When Cs$_{3}$KAu$_{2}$P$_{2}$ in Pm, monoclinic is calculated with PBE0, the calculated bandgap energy is 2.04 eV.
When SrCaSn$_{2}$Te$_{2}$S$_{2}$ in P2/m, monoclinic is calculated with DFT (PBEsol) (remark: doubtful: the cell and its end members may not have kept one structure), the mixing enthalpy with respect to P2/m SrCaSn$_{2}$Te$_{4}$ and P2/m SrCaSn$_{2}$S$_{4}$ is 113.4 meV/atom.
We ran hybrid DFT (HSE06) on V$_{3}$HfCN$_{3}$ in I4mm, tetragonal and found that its E$_{form}$ is -1.00 eV per atom.
We ran DFT (r2SCAN) on CuAu$_{2}$AsSe$_{4}$ in I-42m, tetragonal and found that its D(E) averaged from about 0.4 eV below to about 0.4 eV above E$_{F}$ is 0.468 states/eV per atom and its highest Γ-point phonon frequency of the simulation cell is 206.6 1/cm.
When Pt$_{3}$SSe$_{5}$ in P3m1, trigonal is calculated with rVV10, the D(E) averaged from about 0.2 eV below to about 0.2 eV above E$_{F}$ is 0.261 states/eV per atom.
We ran DFT (r2SCAN) on Au$_{3}$Cu in Pm-3m, cubic (uniaxial strain ε = -3% along [111]) (remark: doubtful) and found that its D(E) averaged from about 0.2 eV below to about 0.2 eV above E$_{F}$ is 0.287 states/eV per atom, its mean Fermi speed is 9.447 10⁵ m/s and its strain energy is 4.015 meV/atom.
In the lab, CdZn3Se4 (alloy, F-43m) shows a band gap of 2.46 eV (film, 15 K, photoluminescence). We ran CAM-B3LYP on CdZn$_{3}$Se$_{4}$ in R3m, rhombohedral and found that its calculated bandgap energy is 4.34 eV.
When RbCrF$_{6}$ in R-3, rhombohedral (-1.2% (0001) biaxial strain) is calculated with HSEsol, the magnetization M is 0.12 μB per atom.
When Y$_{3}$LuCo$_{4}$ in Cm, monoclinic (at 7.5 gigapascals) is calculated with PET-MAD-S 1.6 (machine-learned potential), the cell volume per atom is 18.1 Å³ per atom.
We ran DFT (PBEsol) on Zr$_{2}$PtPdSi$_{2}$ in P-6m2, hexagonal and found that its lowest zone-centre optic mode frequency (negative when imaginary) is -198.9 1/cm.
When LiNa$_{2}$BiCl$_{6}$ in R3, rhombohedral is calculated with DFT (r2SCAN), the ε(0) is 14.0.
We ran MS2 on Li$_{2}$TiSe$_{3}$ in Imm2, orthorhombic and found that its cell volume per atom is 24.3 Å³ per atom.
We ran WC on Y2RuCo3 in R-3m and found that its D(E) averaged from about 0.2 eV below to about 0.2 eV above E$_{F}$ is 1.233 states/eV per atom, its degree of spin polarisation around E$_{F}$ is -37.47 % and its maximum spin magnetic moment on a single atom is 0.977 μB.
We ran DD-PBE0 on SrCa$_{3}$F$_{8}$ in Pm-3m, cubic and found that its calculated bandgap energy is 12.38 eV.
We ran DFT (r2SCAN) on γ-TiCu in P4/nmm, tetragonal (-3% (110) biaxial strain) and found that its strain perpendicular to the (110) plane is 1.926 %.
When CdGe$_{3}$I$_{8}$ in R-3m, rhombohedral is calculated with DFT-LDA, the directional harmonic mean hole mass ⟨1/m$_{h}$*⟩⁻¹ is 1.097 m₀, the Voigt–Reuss–Hill shear modulus is 9.81 GPa, the modulus of elasticity (Hill average) is 25.13 GPa, the elastic stiffness constant C$_{11}$ is 43.30 GPa, the elastic stiffness constant C$_{12}$ is 14.09 GPa and the elastic stiffness constant C$_{13}$ is 9.76 GPa.